DFT results

* In3AlP3Bi (No. 160): PBEsol (remark: without LO-TO splitting) top optical phonon 369 cm-1
* FeBiTe (P21/c): PET-OMat-S (machine-learned potential) (remark: doubtful: the cells may differ in a second way, such as a distortion that only some of them made, so their differences needn't come from the stated change; without LO-TO splitting) top optical phonon 265 cm-1
* Li2TlAsI6 (No. 148): PBEsol (remark: without LO-TO splitting) top optical phonon 250 cm-1
* SnGe4O9 (No. 5): PBEsol (remark: without LO-TO splitting) top optical phonon 905 cm-1
* Cd3ZnS4 (No. 121): HSE06 (remark: without LO-TO splitting) top optical phonon 300 cm-1
* Ta4Mo (No. 166), +0.75% [11-20] uniaxial strain: SevenNet-l3i5 (machine-learned potential) (remark: without LO-TO splitting) top optical phonon 168 cm-1
* RbIO3 (R3m), on the lattice of CsIO3: r²SCAN+D4 (remark: without LO-TO splitting) top optical phonon 762 cm-1
* SnSb2Se2Te2 (No. 160): rVV10 (remark: without LO-TO splitting) top optical phonon 167 cm-1
* Cs2AcLaS3O (No. 6): PBEsol (remark: without LO-TO splitting) top optical phonon 352 cm-1
* Ag2La3In (No. 123): SevenNet-0 (machine-learned potential) (remark: without LO-TO splitting) top optical phonon 85 cm-1
* InAl3N3As (No. 6): SevenNet-0 (machine-learned potential) (remark: without LO-TO splitting) top optical phonon 624 cm-1
* WRu (No. 51): PET-OMat-S (machine-learned potential) (remark: without LO-TO splitting) top optical phonon 203 cm-1
* SrPbF6 (No. 149): r2SCAN (remark: without LO-TO splitting) top optical phonon 537 cm-1
* TaCo2Sb2 (No. 164): PBEsol (remark: without LO-TO splitting) top optical phonon 236 cm-1
* CoNiCuAl2 (No. 156), shear strain of +4.5% between the [0001] and [1-100] directions: r2SCAN (remark: without LO-TO splitting) top optical phonon 411 cm-1
* Mg2Pb2SnS5 (No. 160), +2.4% uniaxial deformation along [0001], cell otherwise fixed: PBEsol (remark: without LO-TO splitting) top optical phonon 311 cm-1
* Cs3Rb5Se4 (No. 6): r2SCAN (remark: without LO-TO splitting) top optical phonon 118 cm-1
* W2Nb2CN (P3m1): PET-MAD-S 1.6 (machine-learned potential) (remark: without LO-TO splitting) top optical phonon 621 cm-1
* RuPdAs (F-43m): r2SCAN (remark: without LO-TO splitting) top optical phonon 240 cm-1
* Cu2CrS4 (No. 111), biaxial ε_∥ = +1%, (001) plane: LDA (remark: without LO-TO splitting) top optical phonon 492 cm-1
* YB6 (Pm-3m): PBEsol (remark: without LO-TO splitting) top optical phonon 1364 cm-1
* Sn2O3 (R-3), -1.2% biaxial strain in the (0001) plane: LDA (remark: doubtful: it relaxed to a cell whose proportions differ from the given one's by over 8%; without LO-TO splitting) top optical phonon 628 cm-1
* VSe2 (No. 61), at the lattice parameters of HfSe2: r2SCAN (remark: without LO-TO splitting) top optical phonon 250 cm-1
* Cd2Zn3S4Se (No. 160): r2SCAN (remark: without LO-TO splitting) top optical phonon 337 cm-1
* TiNbO4 (No. 119), -1% [001] uniaxial strain: PBEsol (remark: without LO-TO splitting) top optical phonon 597 cm-1
* Sn5Si3 (No. 215): r2SCAN (remark: without LO-TO splitting) top optical phonon 333 cm-1
* RuNO2F6 (Cmmm), at 6 GPa: HSE06+D3(BJ) (remark: without LO-TO splitting) top optical phonon 2543 cm-1
* wurtzite SiGe (No. 186), P = 4 GPa: GFN1-xTB (tight binding) (remark: without LO-TO splitting) top optical phonon 362 cm-1; vs expt.: Si0.5Ge0.5 (diamond-type random alloy, Fd-3m): highest zone-centre phonon = 490 cm⁻¹ (film, 300 K, Raman scattering)
* BiSAt (No. 11), +1.5% [100] uniaxial strain: r²SCAN+D3(BJ) (remark: without LO-TO splitting) top optical phonon 251 cm-1
* Cd3HgZn3Se7 (No. 160): r2SCAN (remark: without LO-TO splitting) top optical phonon 234 cm-1
* YSc2InN4 (No. 65), biaxial ε_∥ = +0.5%, (001) plane: PBEsol (remark: without LO-TO splitting) top optical phonon 618 cm-1
* RhSbSe (P213), at 10 GPa: PET-OMat-S (machine-learned potential) (remark: without LO-TO splitting) top optical phonon 265 cm-1